DFT results

Task: estimate the PET-OMAD-S (machine-learned potential) result for Pb₃Sn₂SeTe₄ (space group I4mm) (-1.2% uniaxial strain parallel to [100]) (remark: without LO-TO splitting).
Answer: highest optical phonon frequency at Γ 113 cm-1

Task: estimate the r²SCAN result for Ti₂AgAl₃ intermetallic (space group Cmmm) ((010) in-plane biaxial strain of +1.5%, no out-of-plane cell relaxation) (remark: without LO-TO splitting).
Answer: highest optical phonon frequency at Γ 322 cm-1

Q: What does LDA give for mercury(I) fluoride (space group I4/mmm) (remark: without LO-TO splitting)?
A: The highest optical phonon frequency at Γ is 334 cm-1.

Task: estimate the PBEsol result for InBNAs (space group R3m) (remark: without LO-TO splitting).
Answer: highest optical phonon frequency at Γ 944 cm-1

Task: estimate the r²SCAN result for Au₄Se₄IBr₃ (space group P1) (remark: without LO-TO splitting).
Answer: highest optical phonon frequency at Γ 248 cm-1

Task: estimate the r²SCAN result for CuAgB₂S₄ (space group I-4) (remark: without LO-TO splitting).
Answer: highest optical phonon frequency at Γ 646 cm-1

Q: What does PET-OMAD-S (machine-learned potential) give for InAlSe2 (space group C2/m) (remark: without LO-TO splitting)?
A: The highest optical phonon frequency at Γ is 430 cm-1.

Task: estimate the PBEsol result for Co₂Fe intermetallic (space group C2/c) (remark: without LO-TO splitting).
Answer: highest optical phonon frequency at Γ 309 cm-1

In the lab, Mg2SiO4 (spinel, Fd-3m) at ambient pressure shows a highest zone-centre phonon of 837 cm⁻¹ (powder, micro-Raman).
Task: estimate the r²SCAN+D3(BJ) result for magnesium orthosilicate (space group Cmc2₁) (under an applied pressure of 5 GPa) (remark: without LO-TO splitting).
Answer: highest optical phonon frequency at Γ 930 cm-1

Q: What does MACE-MPA-0 (machine-learned potential) give for CsSeO₄ (space group P-1) (remark: without LO-TO splitting)?
A: The highest optical phonon frequency at Γ is 853 cm-1.

Q: What does PBEsol give for the strontium barium lead sulfide Sr₂BaPbS₄ (space group P2/m) (remark: without LO-TO splitting)?
A: The highest optical phonon frequency at Γ is 248 cm-1.

In experiments on AgCl (Fm-3m), the highest zone-centre phonon is 105 cm⁻¹ (290 K, far-infrared reflection).
Q: What does PET-OMAD-S (machine-learned potential) give for silver(I) chloride (space group P6₃/mmc) (remark: without LO-TO splitting)?
A: The highest optical phonon frequency at Γ is 229 cm-1.